- SrZnMn(PO₄)₂ [P1̄]: HSE06 electronic dielectric constant 2.85, refractive index 1.69, double refraction 0.036, reflectivity below the band gap 0.066, high-frequency polarizability α∞ 14.5 Å³ per formula unit
- NaCaVO₄ [Cmcm]: HSE06 electronic dielectric constant 2.97, refractive index 1.72, double refraction 0.092, reflectivity below the band gap 0.071, high-frequency polarizability α∞ 9.19 Å³ per formula unit
- Th(TeO3)2 [P21/c]: r²SCAN electronic dielectric constant 4.10, ε_ionic 8.63, refractive index 2.03, double refraction 0.080, reflectivity below the band gap 0.115, high-frequency polarizability α∞ 17.8 Å³ per formula unit
- CoFeSb₄O₁₂ [Cmmm]: HSE06 electronic dielectric constant 4.18, refractive index 2.04, double refraction 0.131, reflectivity below the band gap 0.118, high-frequency polarizability α∞ 25.2 Å³ per formula unit
- Al₉Si₂O₁₆(BO₃) [Cm]: HSE06 electronic dielectric constant 2.64, refractive index 1.63, double refraction 0.027, reflectivity below the band gap 0.057, high-frequency polarizability α∞ 27.6 Å³ per formula unit
- Cd₂P₃Cl [C2/c]: HSE06 electronic dielectric constant 7.11, refractive index 2.67, double refraction 0.226, reflectivity below the band gap 0.207, high-frequency polarizability α∞ 21.7 Å³ per formula unit
- SrMnO3 [Pm-3m]: r2SCAN+U and HSE06 electronic dielectric constant 7.28, ε_ionic 86.9, refractive index 2.70, double refraction 0.000, reflectivity below the band gap 0.211, high-frequency polarizability α∞ 8.85 Å³ per formula unit; vs lab value: electronic permittivity = 7.6 (cubic perovskite, ceramic, 300 K, infrared reflectivity above the phonon frequencies)
- Sr₂LaTa₃O₁₁ [Immm]: HSE06 electronic dielectric constant 3.93, refractive index 1.98, double refraction 0.080, reflectivity below the band gap 0.108, high-frequency polarizability α∞ 28.7 Å³ per formula unit
- Rb₄Fe₂S₅ [P1̄]: r2SCAN+rVV10 and HSE06 electronic dielectric constant 3.96, ε_ionic 3.99, refractive index 1.99, double refraction 0.294, reflectivity below the band gap 0.110, high-frequency polarizability α∞ 36.8 Å³ per formula unit
- Hg₂Zn₂OF₆ [Fd3̄m]: r²SCAN electronic dielectric constant 3.43, ε_ionic 7.07, refractive index 1.85, double refraction 0.000, reflectivity below the band gap 0.089, high-frequency polarizability α∞ 15.1 Å³ per formula unit
- Cu₂CoB₂O₆ [P2₁/c]: r2SCAN+U and HSE06 electronic dielectric constant 3.58, ε_ionic 3.52, refractive index 1.89, double refraction 0.236, reflectivity below the band gap 0.095, high-frequency polarizability α∞ 12.1 Å³ per formula unit
- Zn₃(AsO₄)₂ (zinc arsenate) [P2₁/c]: HSE06 electronic dielectric constant 2.99, refractive index 1.73, double refraction 0.056, reflectivity below the band gap 0.072, high-frequency polarizability α∞ 16.4 Å³ per formula unit
- YAl₃O₆ [C2/c]: r²SCAN electronic dielectric constant 3.26, ε_ionic 7.47, refractive index 1.81, double refraction 0.051, reflectivity below the band gap 0.083, high-frequency polarizability α∞ 10.9 Å³ per formula unit
- SrTa₄O₁₁ [P6₃22]: r²SCAN electronic dielectric constant 4.78, ε_ionic 35.1, refractive index 2.19, double refraction 0.062, reflectivity below the band gap 0.138, high-frequency polarizability α∞ 27.9 Å³ per formula unit
- Mg3CrN4 [Pmn21]: r²SCAN electronic dielectric constant 5.43, ε_ionic 5.53, refractive index 2.33, double refraction 0.088, reflectivity below the band gap 0.160, high-frequency polarizability α∞ 13.6 Å³ per formula unit
- Sr₂VO₃(PO₄) [Cm]: HSE06 electronic dielectric constant 2.83, refractive index 1.68, double refraction 0.024, reflectivity below the band gap 0.065, high-frequency polarizability α∞ 15.5 Å³ per formula unit
- Ba₂CuTeO₆ [I4/mmm]: HSE06 electronic dielectric constant 4.20, refractive index 2.05, double refraction 0.104, reflectivity below the band gap 0.119, high-frequency polarizability α∞ 16.8 Å³ per formula unit
- SnSe₂ (tin diselenide) [Fd3̄m]: HSE06 electronic dielectric constant 8.12, refractive index 2.85, double refraction 0.000, reflectivity below the band gap 0.231, high-frequency polarizability α∞ 13.4 Å³ per formula unit; vs lab value: SnSe2 (CdI2 type, P-3m1): size of the birefringence = 0.38 (single crystal, at 1000 nm); SnSe2 (P-3m1): electronic permittivity = 9.4 (along c, infrared reflectivity), refractive index = 3.26 (in the basal plane)
- NbOF₃ (niobium oxytrifluoride) [P2₁2₁2₁]: r²SCAN electronic dielectric constant 3.09, ε_ionic 7.63, refractive index 1.76, double refraction 0.175, reflectivity below the band gap 0.075, high-frequency polarizability α∞ 6.52 Å³ per formula unit
- Ba₂CrTaO₆ [Fm3̄m]: r2SCAN+U and HSE06 electronic dielectric constant 4.71, ε_ionic 17.4, refractive index 2.17, double refraction 0.000, reflectivity below the band gap 0.136, high-frequency polarizability α∞ 17.3 Å³ per formula unit
- Sr3MgSi2O8 [P-3m1]: HSE06 electronic dielectric constant 2.99, refractive index 1.73, double refraction 0.041, reflectivity below the band gap 0.072, high-frequency polarizability α∞ 17.0 Å³ per formula unit
- C₂H₁₀As₂N₂O₄ [C2/c]: r2SCAN and r2SCAN+rVV10 electronic dielectric constant 2.86, ε_ionic 2.90, refractive index 1.69, double refraction 0.105, reflectivity below the band gap 0.066, high-frequency polarizability α∞ 17.6 Å³ per formula unit
- RhSnTe [P2₁/c]: r²SCAN electronic dielectric constant 24.7, ε_ionic 7.53, refractive index 4.97, double refraction 0.680, reflectivity below the band gap 0.442, high-frequency polarizability α∞ 14.4 Å³ per formula unit
- LaAg2BiS4 [P2/m]: r²SCAN (remark: has imaginary modes) electronic dielectric constant 10.4, refractive index 3.22, double refraction 0.368, reflectivity below the band gap 0.277, high-frequency polarizability α∞ 33.1 Å³ per formula unit, max. polar LO freq. 260 cm^-1
- double perovskite barium zinc tungstate: r²SCAN electronic dielectric constant 4.57, ε_ionic 27.4, refractive index 2.14, double refraction 0.000, reflectivity below the band gap 0.131, high-frequency polarizability α∞ 17.4 Å³ per formula unit
- Y₂ZnS₄ [Pnma]: HSE06 electronic dielectric constant 5.14, refractive index 2.27, double refraction 0.015, reflectivity below the band gap 0.151, high-frequency polarizability α∞ 23.3 Å³ per formula unit
- Cr₂UO₆ [P3̄1m]: HSE06 electronic dielectric constant 5.87, refractive index 2.42, double refraction 0.069, reflectivity below the band gap 0.173, high-frequency polarizability α∞ 14.8 Å³ per formula unit
- O3-NaScO₂: r²SCAN electronic dielectric constant 3.56, ε_ionic 11.0, refractive index 1.89, double refraction 0.251, reflectivity below the band gap 0.094, high-frequency polarizability α∞ 5.11 Å³ per formula unit
- Ba3Lu4O9 [R32]: HSE06 electronic dielectric constant 3.76, refractive index 1.94, double refraction 0.034, reflectivity below the band gap 0.102, high-frequency polarizability α∞ 29.6 Å³ per formula unit
- Mg₆ZrO₈ [Fm3̄m]: HSE06 electronic dielectric constant 3.13, refractive index 1.77, double refraction 0.000, reflectivity below the band gap 0.077, high-frequency polarizability α∞ 15.6 Å³ per formula unit
- Bi₂CoMnO₆ [C2/c]: r2SCAN+U and PBEsol+U electronic dielectric constant 9.32, ε_ionic 37.3, refractive index 3.05, double refraction 0.130, reflectivity below the band gap 0.256, high-frequency polarizability α∞ 20.9 Å³ per formula unit
- InTeI [P2₁/c]: HSE06 electronic dielectric constant 6.01, refractive index 2.45, double refraction 0.389, reflectivity below the band gap 0.177, high-frequency polarizability α∞ 17.5 Å³ per formula unit